Simulation summary

PET-OMat-S (machine-learned potential) gives C1 Fe2 Ni1 Zn1 [P4/mmm] (remark: without LO-TO splitting) a highest optical phonon frequency at Γ of 666 1/cm. PET-OMat-S (machine-learned potential) predicts that H8 Pb8 Se1 Te3 [C2/m] has a ΔEf of 0.08 eV per atom. SCAN gives Bi1 Cl6 Co1 Rb1 [P312] (no spin) (remark: doubtful: it includes the strain energy of another functional's geometry) an energy relative to the ferromagnetically initialized state of 1050 meV per Co atom. HSE06 predicts that Cd1 Mg1 S4 Zn2 [I-42m] (+1.5% biaxial strain in the (001) plane) has a calculated E_gap of 3.11 eV. PBEsol gives Ni1 Pt1 Ru1 Ta1 [Pmmm] a near-Fermi-level density of states (DOS, window half-width ≈ 0.2 eV) of 0.770 states/eV per atom and an average Fermi velocity of 2.838 10⁵ m/s. HSE06 gives Co1 Pt1 Si2 Zr2 [C2/m] an elastic Debye temperature θD of 489.4 K. r2SCAN predicts that SrLi6Zn4 [P-6m2] has a calculated density of 3.038 g/cm^3, an average nearest-neighbor distance ⟨dNN⟩ of 2.702 angstrom, an a of 7.406 angstrom, a cell parameter along the c axis of 4.497 angstrom and a mean radius of the first coordination shell around the lithium site of 2.983 angstrom. When unstrained In2S3 (R-3c) is measured, the volume is 21.83 Å³/atom (diffraction). r2SCAN gives In2S3 (indium sulfide) [Cc] (-3% uniaxial strain along [010]) an average volume per atom of 26.3 A^3/atom. r2SCAN gives Cd2 Hg3 S5 [R3m] (+2.4% uniaxial strain along [1-100]) an average volume per atom of 26.0 A^3/atom. HSE12s gives Ag3 Fe1 Ni12 [P4/mmm] (remark: doubtful: the cells may be in different spin or electronic states, so their differences needn't come from the stated change) a magnetization M of 0.96 μ_B/atom. HSE12s gives C1 N1 Pt4 Zr4 [C2/m] (on the lattice of Hf4Zr4CN) a near-Fermi-level density of states (DOS, window half-width ≈ 0.2 eV) of 0.553 states/eV per atom. PBEsol gives Cd1 Se3 Sn2 [I4/mmm] a reflectance R at λ = 589 nm of 62.58 %, an index of refraction at 589 nm of 3.979, an optical extinction coefficient at a wavelength of 589 nm of 4.213, an index of refraction at 193 nm of 1.208 and an optical extinction coefficient at a wavelength of 193 nm of 1.702. r2SCAN+rVV10 gives Co1 Hf1 Mn1 Sn1 [F-43m] an average volume per atom of 14.7 A^3/atom. r2SCAN predicts that TiNbCo5Ni [Pmm2] (remark: doubtful) has a magnetization M of 0.45 μ_B/atom. r2SCAN predicts that Ga4 Ni3 Pd1 Pt4 [Cm] has a near-Fermi-level density of states (DOS, window half-width ≈ 0.4 eV) of 0.547 states/eV per atom. HSE06 predicts that cubic perovskite TlNiF3 (-1% biaxial strain in the (110) plane) has a calculated E_gap of 4.38 eV. EAM (force field) gives Ta4Mo3 [C2/m] an average volume per atom of 16.9 A^3/atom. revTPSS predicts that C15 lanthanum dialuminide has a near-Fermi-level density of states (DOS, window half-width ≈ 0.2 eV) of 0.638 states/eV per atom. PBEsol predicts that S4 Se1 Te1 Zn6 [P3m1] has an average volume per atom of 21.1 A^3/atom. r2SCAN+rVV10 predicts that Ni7PtAl4 [Pm] has a near-Fermi-level density of states (DOS, window half-width ≈ 0.4 eV) of 0.572 states/eV per atom. r2SCAN gives NaAgF2 [Pmma] a calculated density of 5.094 g/cm^3, an average nearest-neighbor distance ⟨dNN⟩ of 2.394 angstrom, an a of 5.916 angstrom, a b-axis lattice constant of 3.226 angstrom, a cell parameter along the c axis of 5.768 angstrom and a ⟨d⟩ from the Na site to its 6 NNs of 2.402 angstrom. r2SCAN+D3(BJ) predicts that C18H12P4 [P-1] (at 3 GPa) (remark: doubtful: the gap is so narrow that the bands may be inverted) has an electron effective mass of 0.28 m_e. PBEsol gives Na1 O2 Ta1 [R3m] a Hill shear modulus of 102.4 GPa, a Young's modulus E in the Hill approximation of 253.7 GPa, an elastic tensor component C11 of 407.1 GPa, an elastic tensor component C12 of 107.6 GPa and an elastic tensor component C13 of 47.53 GPa. r2SCAN gives Mg4 Ni1 S1 Te4 [I-4] a near-Fermi-level density of states (DOS, window half-width ≈ 0.2 eV) of 0.434 states/eV per atom, a spin polarization P close to the Fermi level of -99.95 % and a maximum spin magnetic moment on a single atom of 1.233 Bohr magnetons. r2SCAN predicts that Ir3 Ru1 S8 [R-3] has a calculated E_gap of 0.00 eV. In the lab, unstrained CdS (wurtzite, P63mc) shows an electron mass of 0.21 m_e (300 K). r2SCAN gives hexagonal cadmium sulfide (+1% uniaxial strain along [1-100]) an electron effective mass of 0.16 m_e. PBEsol gives Hf3 N4 Zr1 [Cmmm] a near-Fermi-level density of states (DOS, window half-width ≈ 0.2 eV) of 0.296 states/eV per atom. In experiments on Ta2N (P-31m), a = 5.285, c = 4.919 Å. In experiments on Ta2N (hexagonal), the density is 15.81 g/cm³. r2SCAN predicts that Ta2N (ditantalum nitride) [P-31m] has an a of 5.290 angstrom, a cell parameter along the c axis of 4.932 angstrom, a calculated density of 15.66 g/cm^3, an average nearest-neighbor distance ⟨dNN⟩ of 2.146 angstrom, a shortest bond length from Ta to its first coordination sphere of 2.142 angstrom and a distance from tantalum to the furthest atom in its first coordination sphere of 2.161 angstrom. PBEsol predicts that RuCrCoGa [F-43m] has a near-Fermi-level density of states (DOS, window half-width ≈ 0.2 eV) of 0.602 states/eV per atom, an average Fermi velocity of 1.067 10⁵ m/s, a spin polarization P close to the Fermi level of 89.08 % and a maximum spin magnetic moment on a single atom of 1.642 Bohr magnetons. r2SCAN gives Cl6 Pd1 Sr1 [R-3] an electron effective mass of 2.31 m_e. rVV10 gives NbF4 (niobium tetrafluoride) [I4/mmm] an average volume per atom of 13.4 A^3/atom. PBEsol gives C1 Cr1 Hf1 N1 [R3m] (remark: not the ground state) a calculated density of 10.42 g/cm^3, an average nearest-neighbor distance ⟨dNN⟩ of 2.127 angstrom, an a of 3.119 angstrom, a cell parameter along the c axis of 14.56 angstrom and a ⟨d⟩ from the Cr site to its 6 NNs of 2.122 angstrom.